Calculated properties

WTi2VS8 (space group Cmm2) | DFT (r2SCAN) | density ρ: 4.321 g/cm^3 | average nearest-neighbor distance: 2.333 Å | lattice parameter a: 8.195 Å | unit cell dimension b: 8.274 Å | cell parameter along the c axis: 6.654 Å | average S-site bond length (3 nearest neighbors): 2.386 Å
LuRh3B2 (space group P6/mmm) | DFT-PBEsol | density ρ: 11.04 g/cm^3 | average nearest-neighbor distance: 2.331 Å | lattice parameter a: 5.320 Å | cell parameter along the c axis: 3.102 Å | average Rh-site bond length (4 nearest neighbors): 2.183 Å
2H-GaAs | DFT-PBEsol | density ρ: 5.293 g/cm^3 | average nearest-neighbor distance: 2.449 Å | lattice parameter a: 3.991 Å | cell parameter along the c axis: 6.579 Å | average As-site bond length (4 nearest neighbors): 2.452 Å [measured: a = 3.989, c = 6.564 Å (powder); GaAs (zincblende, F-43m): density = 5.31 g/cm³ (300 K)]
PbSi5Ge6 (space group P3m1) | DFT-PBE | density ρ: 4.601 g/cm^3 | average nearest-neighbor distance: 2.448 Å | lattice parameter a: 4.029 Å | cell parameter along the c axis: 20.11 Å | average Pb-site bond length (4 nearest neighbors): 2.696 Å
B4N3As (space group Pmm2) | PBE+D3(BJ) | density ρ: 3.058 g/cm^3 | average nearest-neighbor distance: 1.530 Å | lattice parameter a: 2.710 Å | unit cell dimension b: 6.636 Å | cell parameter along the c axis: 4.837 Å | average As-site bond length (3 nearest neighbors): 1.777 Å
Cu2MgSiO4 (space group P-3m1) | DFT-PBE | density ρ: 4.578 g/cm^3 | average nearest-neighbor distance: 1.862 Å | lattice parameter a: 2.957 Å | cell parameter along the c axis: 11.66 Å | average Mg-site bond length (6 nearest neighbors): 2.039 Å
ordered TiSe1.5Te0.5 (space group P3m1) | PBE+D3(BJ) | density ρ: 5.737 g/cm^3 | average nearest-neighbor distance: 2.591 Å | lattice parameter a: 3.491 Å | cell parameter along the c axis: 12.63 Å | average Ti-site bond length (6 nearest neighbors): 2.615 Å
WVS2Te2 (space group P-6m2) | rev-vdW-DF2 | density ρ: 7.292 g/cm^3 | average nearest-neighbor distance: 2.559 Å | lattice parameter a: 3.300 Å | cell parameter along the c axis: 13.38 Å | average V-site bond length (6 nearest neighbors): 2.671 Å
As2SeTe2 (space group R-3m) | PBE+D3(BJ) | density ρ: 6.305 g/cm^3 | average nearest-neighbor distance: 2.805 Å | lattice parameter a: 3.945 Å | cell parameter along the c axis: 28.37 Å | shortest distance between tellurium and a neighbouring atom: 2.803 Å
RhNi2Cu (space group Cmmm) | DFT (LDA) | density ρ: 10.54 g/cm^3 | average nearest-neighbor distance: 2.504 Å | lattice parameter a: 5.017 Å | unit cell dimension b: 7.033 Å | cell parameter along the c axis: 2.534 Å | average Rh-site bond length (12 nearest neighbors): 2.510 Å
TaP2SbO10 (space group P4mm) | DFT-PBEsol | density ρ: 4.104 g/cm^3 | average nearest-neighbor distance: 1.746 Å | lattice parameter a: 4.900 Å | cell parameter along the c axis: 8.841 Å | average P-site bond length (5 nearest neighbors): 1.719 Å
Ge2SSe (space group R-3m) | DFT-PBEsol | density ρ: 5.258 g/cm^3 | average nearest-neighbor distance: 2.715 Å | lattice parameter a: 3.856 Å | cell parameter along the c axis: 37.72 Å | average Ge-site bond length (6 nearest neighbors): 2.726 Å
cubic PbTiO3 | DFT-PBEsol | density ρ: 8.345 g/cm^3 | average nearest-neighbor distance: 2.123 Å | lattice parameter a: 3.921 Å | average Ti-site bond length (6 nearest neighbors): 1.961 Å [measured: a = 3.97 Å (cubic); PbTiO3 (tetragonal perovskite, P4mm): density = 7.97 g/cm³]
B2AsSb (space group P3m1) | DFT-PBEsol | density ρ: 5.752 g/cm^3 | average nearest-neighbor distance: 2.121 Å | lattice parameter a: 3.528 Å | cell parameter along the c axis: 5.847 Å | average B-site bond length (4 nearest neighbors): 2.172 Å
LiLuO2 (space group R-3m) | DFT-PBEsol | density ρ: 7.795 g/cm^3 | average nearest-neighbor distance: 2.235 Å | lattice parameter a: 3.255 Å | cell parameter along the c axis: 14.90 Å | average Lu-site bond length (6 nearest neighbors): 2.217 Å
ordered Ta0.5Nb0.5P (space group P3m1) | DFT (LDA) | density ρ: 7.549 g/cm^3 | average nearest-neighbor distance: 2.390 Å | lattice parameter a: 3.327 Å | cell parameter along the c axis: 7.706 Å | average P-site bond length (4 nearest neighbors): 2.408 Å
half-Heusler ScNiSb (space group F-43m) | DFT-PBE | density ρ: 6.533 g/cm^3 | average nearest-neighbor distance: 2.650 Å | lattice parameter a: 6.120 Å | average Ni-site bond length (8 nearest neighbors): 2.650 Å [measured: a = 6.076 Å (half-Heusler, MgAgAs type, 300 K, powder X-ray diffraction)]
CuC2N2Te2 (space group C2/m) | PBE+D3(BJ) | density ρ: 4.376 g/cm^3 | average nearest-neighbor distance: 1.515 Å | lattice parameter a: 11.48 Å | unit cell dimension b: 3.383 Å | cell parameter along the c axis: 7.251 Å | lattice parameter β (conventional cell): 92.10 °
BaMnPb2 (space group I4/mmm) | DFT-PBE (remark: not the ground state) | density ρ: 7.543 g/cm^3 | average nearest-neighbor distance: 3.141 Å | lattice parameter a: 4.696 Å | cell parameter along the c axis: 24.22 Å | average Ba-site bond length (12 nearest neighbors): 3.772 Å
MnFePd (space group Cm) | DFT-PBE | density ρ: 9.135 g/cm^3 | average nearest-neighbor distance: 2.532 Å | lattice parameter a: 4.655 Å | unit cell dimension b: 2.675 Å | cell parameter along the c axis: 6.343 Å | lattice parameter β (conventional cell): 91.25 °
MgHgSeTe (space group P3m1) | DFT-PBEsol | density ρ: 5.796 g/cm^3 | average nearest-neighbor distance: 2.650 Å | lattice parameter a: 4.448 Å | cell parameter along the c axis: 7.215 Å | average Mg-site bond length (4 nearest neighbors): 2.709 Å
BeCd2HgSe4 (space group Pmm2) | DFT-PBEsol | density ρ: 6.212 g/cm^3 | average nearest-neighbor distance: 2.438 Å | lattice parameter a: 4.099 Å | unit cell dimension b: 8.260 Å | cell parameter along the c axis: 5.924 Å | first-shell ⟨d⟩ at the Se site: 2.491 Å
YScGaN3 (space group Cmmm) | DFT-PBEsol | density ρ: 5.705 g/cm^3 | average nearest-neighbor distance: 2.162 Å | lattice parameter a: 4.618 Å | unit cell dimension b: 13.44 Å | cell parameter along the c axis: 4.607 Å | average Ga-site bond length (6 nearest neighbors): 2.257 Å
CsNaS (space group P4/nmm) | DFT-PBE | density ρ: 3.345 g/cm^3 | average nearest-neighbor distance: 3.124 Å | lattice parameter a: 4.838 Å | cell parameter along the c axis: 7.973 Å | average S-site bond length (4 nearest neighbors): 2.866 Å [measured: a = 4.821, c = 7.856 Å (diffraction)]